{"compound": "NiS", "space_group": "No. 129", "method": "r2SCAN+rVV10", "volume [Å³/atom]": 16.1, "lab value": "NiS (R3m): volume = 14.02 Å³/atom (diffraction)"}
{"compound": "KGeClF2", "space_group": "No. 11", "method": "r2SCAN", "volume [Å³/atom]": 22.2}
{"compound": "CaLiAs", "space_group": "No. 62", "method": "optB86b-vdW", "volume [Å³/atom]": 20.2}
{"compound": "ThYSb2", "space_group": "No. 166", "method": "r2SCAN", "volume [Å³/atom]": 31.1}
{"compound": "CdPb4Te5", "space_group": "No. 87", "method": "r2SCAN+rVV10", "volume [Å³/atom]": 32.9}
{"compound": "Ti4Rh3", "space_group": "R-3", "method": "r2SCAN", "volume [Å³/atom]": 14.8}
{"compound": "Cd2Pd2Ra", "space_group": "No. 139", "method": "r2SCAN", "volume [Å³/atom]": 24.7}
{"compound": "CdSiP2", "space_group": "I-42d", "method": "HSE06", "volume [Å³/atom]": 21.2}
{"compound": "Hg2AsI", "space_group": "No. 51", "method": "r2SCAN+D4", "volume [Å³/atom]": 33.1}
{"compound": "NbTiS6", "space_group": "No. 6", "method": "r2SCAN", "volume [Å³/atom]": 19.5}
{"compound": "Zn2Ir2Th", "space_group": "No. 139", "method": "r2SCAN", "volume [Å³/atom]": 18.3}
{"compound": "Be4PtRh2", "space_group": "No. 139", "method": "r2SCAN+rVV10", "volume [Å³/atom]": 10.3}